How well do first-principles methods describe HoFe6Sn6 (Immm)?

Volume
- calculated, r2SCAN: 17.43 Å³/atom
- lab: 17.12 Å³/atom (diffraction)